DFT results

| Compound | Space group | Case | Functional | Remark | Theoretical minimum vertical band gap [eV] | experiment |
|---|---|---|---|---|---|---|
| rhombohedral Li₂TaNbO₆ | R3̄ | +4.5% isotropic strain within the (0001) plane | LDA | - | 2.698 | - |
| PbSb2O6-type CaSb₂O₆ | P3̄1m | +2.4% isotropic strain within the (101̄0) plane | HSEsol | - | 4.635 | - |
| trigonal InGaN₂ | P3m1 | - | HSE06@PBE | - | 1.360 | In0.5Ga0.5N (alloy, wurtzite, P63mc): band gap = 1.75 eV (film, 295 K, optical absorption) |
| orthorhombic InGaAlSb₃ | Imm2 | - | HSE06@PBE | - | 0.839 | - |
| monoclinic Zn₂As₃I | C2/c | -1.5% uniaxial deformation along [010] | HSE06@PBE | - | 1.929 | - |
| triclinic PdPtS₄O₁₀ | P1̄ | lattice parameters set to PdPtSe₄O₁₀ values | HSE06@PBE | - | 2.485 | - |
| orthorhombic LuYAl₂O₆ | Imm2 | - | PBE | - | 4.529 | - |
| orthorhombic Li₅PS₄Cl₂ | Amm2 | -0.5% isotropic strain within the (001) plane | HSE06@PBE | - | 4.003 | - |
| rhombohedral InGaSe₂ | R3m | (0001)-plane biaxial strain: -2.4%, cell clamped out of plane | r2SCAN+D3(BJ) | - | 1.201 | - |
| tetragonal ZrWO₅ | I4mm | - | HSE06@PBE | - | 3.187 | - |
| monoclinic SiGe | Cm | +1.5% uniaxial deformation along [100] | PBE | doubtful: the gap is so narrow that the bands may be crossed or inverted | 0.211 | - |
| trigonal SnBr₂ | P3̄m1 | - | rev-vdW-DF2 | - | 1.906 | SnBr2 (Pnma): band gap = 3.4 eV |
| monoclinic La₂Si₂O₇ | P2₁/m | (001)-plane biaxial strain: +1.5%, cell clamped out of plane | HSE06 | - | 6.603 | - |
| monoclinic NbS₂Cl₂ | C2/m | - | PBE+D3(BJ) | - | 1.333 | - |
| tetragonal BaTiO3 | P4mm | - | PBEsol | - | 2.327 | smallest direct gap = 3.13 eV (tetragonal, single crystal, 298 K, from k^2 extrapolation, optical absorption edge) |
| anatase-type ZrO₂ | - | - | GW (G₀W₀@PBE) | - | 5.889 | ZrO2 (monoclinic, P21/c): smallest direct gap = 5.3 eV (electron energy loss spectroscopy) |
| trigonal Pd₃P₂S₈ | P3̄m1 | -0.5% isotropic strain within the (0001) plane | r²SCAN | - | 1.797 | - |
| trigonal HfSnS₂Se₂ | P3m1 | -1.5% isotropic strain within the (0001) plane | PBE+D3(BJ) | - | 1.245 | - |
| Na3Li3Sb2 | P3m1 | on the lattice of Na3Li3As2 | RPBE | - | 1.187 | - |
| cubic BaZrO3 | Pm-3m | +2.25% shear strain between [001] and [110] | HSEsol | - | 4.745 | unstrained BaZrO3 (cubic perovskite, Pm-3m): smallest direct gap = 4.86 eV (UV-visible transmittance) |
| A-type La₂O₃ | - | (0001)-plane biaxial strain: +3%, cell clamped out of plane | r2SCANh+D4 | - | 5.198 | La2O3 (C-form, Ia-3): optical gap = 5.6 eV (film, onset of strong absorption, UV absorption edge) |
| tetragonal Cu₂S | - | - | LDA | - | 0.820 | Cu2S (monoclinic low chalcocite, P21/c): smallest direct gap = 1.28 eV (nanostructure, film, UV-visible reflectance) |
| phenacite-type Ge₃N₄ | - | -1.5% isotropic strain within the (0001) plane | HSE06 | - | 3.541 | - |
| rutile HfO₂ | - | - | GW (G₀W₀@PBE) | - | 5.754 | HfO2 (monoclinic, P21/c): smallest direct gap = 5.61 eV (powder, 300 K, diffuse reflectance) |